According to GGA-PBEsol, cubic magnesium germanide has a density of 3.126 g/cm³, a mean distance to the nearest neighbour of 2.755 Å, a lattice constant a of 6.363 Å and a mean distance from the Ge site to its 8 nearest neighbours of 2.755 Å. Measurements on it find a density of 3.091 g/cm³ (CaF2 type, X-ray) and a = 6.364 Å (CaF2 type, powder X-ray diffraction).
According to GGA-PBEsol, ZrHf3Si4 in Cmc21 has a density of states within about 0.4 eV of the Fermi level of 0.282 states/eV per atom.
According to PET-MAD-S 1.6 (machine-learned potential), NiRuGe4 in #166 (under uniaxial strain of -1% in the [11-20] direction) has an energy relative to the unstrained cell of 0.258 meV/atom and a uniaxial stress, positive in tension of -0.518 GPa.
According to rSCAN, calcium oxide has a calculated band gap of 4.20 eV. In the lab, CaO (Fm-3m) shows a band gap of 7.09 eV (rock-salt).
At the GGA-PBEsol level, Ti3TaSi8 in #25 shows a formation energy of -0.60 eV per atom.
At the GGA-PBE level, AlCuTi2 in #47 shows a longest distance from Ti to its first shell of neighbours of 2.909 Å.
At the WC level, Pt in Fm-3m shows a density of states within about 0.2 eV of the Fermi level of 1.759 states/eV per atom and a mean Fermi velocity of 4.391 10⁵ m/s.
At the PBE+D3(BJ) level, MoW3S4Se4 in #156 (-2% (0001) biaxial strain) shows a strain normal to the (0001) plane of 0.726 %.
According to revPBE+D3(BJ), Ag2Ba2CTe in #187 has a formation energy of 0.07 eV per atom.
At the PET-MAD-S 1.6 (machine-learned potential) level, YGaN2 in #8 shows a bulk modulus of 129 GPa.
According to GGA-PBE, Fe2Ti4B in #227 has a volume of 13.8 Å³ per atom.
According to MS2, NbWCN in Pmm2 has a density of states within about 0.2 eV of the Fermi level of 0.109 states/eV per atom.
According to HSE03, Bi4ZnMgO12 in #6 (+1.6% (001) biaxial strain) has a calculated smallest direct gap of 0.823 eV.
At the GGA-PBE level, wurtzite cadmium sulfide shows an elastic constant C33 of 86.01 GPa, an elastic constant C44 of 14.88 GPa, a Poisson's ratio (Hill average) of 0.356, a longitudinal speed of sound in a polycrystal of 4.091 km/s, a transverse speed of sound in a polycrystal of 1.936 km/s and an elastic Debye temperature of 218.0 K. When it is measured, the C33 is 93.79 GPa (hexagonal, single crystal), the C44 is 15.04 GPa (hexagonal, single crystal, constant electric field), the Poisson's ratio is 0.38 (hexagonal, 293 K, polycrystal average from single-crystal data), the longitudinal speed of sound is 4.5 km/s (300 K), the transverse speed of sound is 1800 m/s (hexagonal, point group 6mm, single crystal, shear mode) and the Debye temperature is 215 K (from elastic constants, low-temperature limit, T = 0).
At the r²SCAN level, ZrSrSi2 in #38 (remark: doubtful: it includes the strain energy of another functional's geometry) shows a formation energy of -0.47 eV per atom.
At the GGA-PBE level, TiZrHf3N5 in #44 (+1.5% (001) biaxial strain) shows a calculated band gap of 0.00 eV.
According to r²SCAN, Cr3TaSi4 in #146 (under uniaxial strain of +3% in the [0001] direction) has a density of states within about 0.2 eV of the Fermi level of 0.815 states/eV per atom.
At the rVV10 level, GeGa3SbS7 in #156 shows a formation energy of -0.51 eV per atom.
According to rigid-ion Morse (force field), beta-tridymite SiO2 in P63/mmc has a volume of 17.0 Å³ per atom. Measurements on it find a volume of 15.23 Å³/atom (diffraction).
According to GGA-PBE, a 2D sheet of tantalum nickel selenide has a lattice constant a of 3.497 Å, a lattice constant b of 15.74 Å, a mean distance to the nearest neighbour of 2.480 Å, a height between the outermost atoms of 4.409 Å, a shortest distance from Ta to its first shell of neighbours of 2.572 Å and a longest distance from Ta to its first shell of neighbours of 2.827 Å.
At the GGA-PBEsol level, PbGe4Se3Te2 in #160 (+1.2% (0001) biaxial strain) shows a calculated band gap of 0.34 eV.
At the PBEsol0 level, Sr2GeMnO6 in #164 (pressurized to 3 GPa) (remark: not the ground state) shows a calculated band gap of 4.64 eV.
According to r²SCAN, silver (pressurized to 3 GPa) has a density of states within about 0.2 eV of the Fermi level of 0.253 states/eV per atom and a mean Fermi velocity of 14.86 10⁵ m/s.
According to PBE+D3(BJ), antimony telluride in #166 (pressurized to 4 GPa) has a lowest optical phonon at the zone centre (negative if imaginary) of 61.45 cm⁻¹.